Compound; Space group; Method; Remark; Result; measured
Rb2NaTiF6; Immm; r²SCAN+U; the magnetic order is undecided; "largest atomic moment 0.72 μB; magnetisation 0.08 T; lead of parallel spins over the best other order 0.0 meV per magnetic atom"; -
Ca₂FeMoO₆; P2₁/c, #14; GGA-PBE; -; "largest atomic moment 3.49 μB; magnetisation 0.40 T; size of the spin polarisation at Fermi level 100 %; lead of parallel spins over the best other order 54 meV per magnetic atom"; ordered moment 4 μB (for Fe, neutron diffraction), saturation moment per atom 0.37 μB (monoclinic double perovskite, ceramic, SQUID magnetometry)
G-phase Nb₆Fe₁₆Si₇; -; r²SCAN; -; "largest atomic moment 2.36 μB; magnetisation 0.00 T; size of the spin polarisation at Fermi level 0.0 %; lead of parallel spins over the best other order -33 meV per magnetic atom"; -
NH4VCl3; P-43m; r²SCAN+rVV10; -; "largest atomic moment 2.45 μB; magnetisation 0.00 T; lead of parallel spins over the best other order -70 meV per magnetic atom"; -